Computed values

With PBE, we obtain for BaZrFe4P4 (space group C2/m) (+1.6% biaxial strain in the (100) plane) a calculated band gap of 0.00 eV.
Calculations on face-centered cubic Pt with rSCAN yield a volume of 15.4 Å³/atom. In the lab, it shows a volume of 15.08 Å³/atom (diffraction).